Computed values

crystal & symmetry & case & lab value & theory & remark & result \\
\hline
In2Ga2S3Se & P3m1 & - & - & PBE+D3(BJ) & - & energy of formation -0.6 eV/atom \\
Li2TaNbO6 & C2 & - & - & DFT-r2SCAN & doubtful & hole mass (harmonic mean over directions) 1.465 m_e \\
NaBiS2 & I41/amd & +3% equibiaxial strain in (001) & NaBiS2 (alloy, Fm-3m): band gap 1.4 eV (nanostructure, optical absorption) & HSE06@PBE & - & calculated smallest direct gap 1.402 eV \\
Al2Rh & P4/mmm & - & - & DFT-r2SCAN & - & density of states within about 0.4 eV of the Fermi level 0.341 states/eV per atom \\